Simulation summary

tetragonal Ir5Au [#123]; r2SCAN; density 21.74 g/cm³; mean distance to the nearest neighbour 2.688 Å; lattice constant a 2.739 Å; lattice constant c 11.79 Å; mean distance from the Ir site to its 12 nearest neighbours 2.737 Å
tetragonal Ga4NAs2P [#121]; HSE06; volume 18.8 Å³ per atom
monoclinic MoGeO2 [#12], (010) in-plane biaxial strain of -2%; LDA (remark: without LO-TO splitting); top optical phonon 637 cm⁻¹
NbCrN [P4/nmm], -1% uniaxial strain along [001]; r2SCAN; mean transverse strain 0.171 %
trigonal Ti3TaZn2 [#164]; r2SCAN; resistivity times mean free path, ρλ (along c) 10.26 10⁻¹⁶ Ω m²
monoclinic Sc2InGaN4 [#10]; HSE06; calculated band gap 2.79 eV
monoclinic Mg3CdHg2Te6 [#12]; PBEsol+D3(BJ); calculated band gap 0.55 eV
hexagonal W3MoSe8 [#187]; r2SCAN+rVV10; lowest optical phonon at the zone centre (negative if imaginary) 15.27 cm⁻¹
Zr2RuSi2 [Immm], +0.5% uniaxial strain along [001]; PET-OMat-S (machine-learned potential); energy relative to the unstrained cell 0.332 meV/atom; uniaxial stress, positive in tension 1.266 GPa
monoclinic tin sesquisulfide [#12]; TM (remark: doubtful: it includes the strain energy of another functional's geometry); energy of formation -0.50 eV per atom [observed: Sn2S3 (Pnma): formation enthalpy = -63 kcal/mol (298 K)]
rhombohedral Zn5SSe4 [#160]; r2SCANh; calculated band gap 2.52 eV [observed: ZnS0.2Se0.8 (P63mc): band gap = 2.84 eV (nanostructure, UV-vis absorption edge)]
cubic CaPdAg4 [#216], (111) in-plane biaxial strain of +0.5%; HSE06; volume 19.8 Å³ per atom
half-Heusler TaIrGe; r2SCAN; mean electron mass 0.28 electron masses
rhombohedral PdAu2Sn4 [#166]; r2SCAN; density 10.06 g/cm³; mean distance to the nearest neighbour 2.768 Å; lattice constant a 4.435 Å; lattice constant c 28.35 Å; mean distance from the Au site to its 8 nearest neighbours 2.875 Å
tetragonal VTl2F4 [#139]; PBEsol; lattice constant a 4.021 Å; density 7.596 g/cm³; mean distance to the nearest neighbour 2.250 Å
NaInS2 [R-3m]; HSE06; calculated smallest direct gap 3.078 eV
tetragonal TiAg5 [#123], at the lattice parameters of HfAg5; WC; density of states within about 0.2 eV of the Fermi level 0.606 states/eV per atom; spin polarisation near the Fermi level 6.09 %; largest spin moment on one atom 0.796 μB
tetragonal MoIr4Al3 [#123]; HSE06; bulk modulus 265 GPa
trigonal Zr2SnS2Se4 [#156], +1.2% uniaxial deformation along [11-20]; HSE06+D3(BJ); volume 23.3 Å³ per atom
BaSrCdMoO6 [F-43m]; vdW-DF-C09; elastic constant C11 249.6 GPa; elastic constant C12 84.92 GPa; elastic constant C44 -8.86 GPa
WNi3MgZn [I4/mmm]; MS-B86bl; volume 12.7 Å³ per atom
tetragonal Rb2GeF4Br2 [#139], (100) in-plane biaxial strain of +0.75%; PBEsol; static permittivity 5.0
tetragonal HfZr2Cu [#123], (001) in-plane biaxial strain of +0.8%; LDA; calculated band gap 0.00 eV
tetragonal Ir2CoGa [#123]; OFR2 (remark: not the ground state); volume 13.0 Å³ per atom
orthorhombic V2W2C3 [#44]; PBEsol (remark: without LO-TO splitting); top optical phonon 786 cm⁻¹
ZrGe2 [Fddd]; optB86b-vdW; density of states within about 0.2 eV of the Fermi level 0.334 states/eV per atom
TiWS2Te2 [P-6m2], -2% uniaxial strain along [11-20]; PBEsol+DMFT; largest lasting moment of a d shell in the paramagnet 0.149 μB; largest instantaneous moment of a d shell 1.453 μB; mass enhancement of the quasiparticles 1.095
trigonal MgHgZnSe3 [#156]; r2SCAN+D4; lowest optical phonon at the zone centre (negative if imaginary) 27.05 cm⁻¹
rhombohedral In4SiGe3O14 [#166]; MACE-MPA-0 (machine-learned potential); shear modulus (Hill average) 78.87 GPa; Young's modulus (Hill average) 208.5 GPa; highest zone-centre vibration of the computed cell 781.3 cm⁻¹; Poisson's ratio (Hill average) 0.322; longitudinal speed of sound in a polycrystal 6.751 km/s; transverse speed of sound in a polycrystal 3.461 km/s
monoclinic Ca2ZnO3 [#12]; PBEsol; calculated band gap 3.03 eV
Co2FeSi [Fm-3m]; LDA; lowest optical phonon at the zone centre (negative if imaginary) 196.9 cm⁻¹
Rh3NiGa2 [P-3m1], +0.75% shear strain between [0001] and [11-20]; r2SCAN; density of states within about 0.2 eV of the Fermi level 0.491 states/eV per atom; largest spin moment on one atom 1.043 μB; energy relative to the unstrained cell 0.199 meV/atom; shear stress 0.640 GPa